Computed values

When MgZn4S3Te2 (I-4m2) is calculated with HSE06, the calculated band gap is 2.3 eV.
We ran LDA on rhombohedral BN (+1.5% equibiaxial strain in (0001), other strain components zero) and found that its calculated band gap is 3.9 eV. In the lab, unstrained BN (3-layer polytype, R3m) shows an optical gap of 5.95 eV (8 K, micro-photoluminescence).
We ran HSE06 on CaMn2Bi2 (P2_1/m) (remark: not the ground state; doubtful: it relaxed to a cell whose proportions differ from the given one's by over 8%) and found that its calculated band gap is 0.0 eV.
When Tl2SrPb2Se4 (C2/m) (on the lattice of Cs2SrPb2Se4) is calculated with PBEsol, the calculated band gap is 1.2 eV.
When Ga2Al3P5 (I-4m2) is calculated with r²SCAN, the calculated band gap is 1.9 eV.
When AlSiP (P3m1) is calculated with HISS+SOC, the calculated band gap is 1.9 eV.
When W3Zn2CdAl6 (Fmmm) is calculated with HSE12, the calculated band gap is 0.0 eV.
When IrAgCuAl (F-43m) is calculated with r²SCAN, the calculated band gap is 0.0 eV.
When In5N2As3 (R3m) (at a pressure of 3 GPa) is calculated with PBEsol, the calculated band gap is 0.0 eV.
When Y2HfIn2 (Immm) is calculated with LDA (VWN), the calculated band gap is 0.0 eV.
When Cd2Sn3O8 (C2/m) (at 6 GPa) is calculated with r²SCAN+D3(BJ), the calculated band gap is 2.1 eV.
When CuAlSe2 (P4_2/m) (+2.25% equibiaxial strain in (001), other strain components zero) is calculated with HSE06, the calculated band gap is 3.8 eV. Experiment gives unstrained CuAlSe2 (I-42d) a band gap of 2.5 eV (optical absorption and thermoreflectance).
When KNO3 (R32) is calculated with HSE06, the calculated band gap is 5.2 eV.
When Pb4CdS3Se2 (I4mm) is calculated with r²SCAN+SOC, the calculated band gap is 0.4 eV.
When In2S2Se (R-3m) is calculated with ωB97X, the calculated band gap is 5.2 eV.
When Mn3Si (Fm-3m) (-1.2% uniaxial strain parallel to [001]) is calculated with AM05, the calculated band gap is 0.0 eV. In the lab, unstrained Mn3Si (Fm-3m) shows a band gap of 0 eV (metallic, no gap).